Q: What does DFT (PBEsol) give for rhombohedral K4HgP2 in R-3m (biaxially strained by +1% in the (11-20) plane)?
A: The volume is 35.4 Å³/atom.
When unstrained K4HgP2 (R-3m) is measured, the volume is 35.78 Å³/atom (diffraction).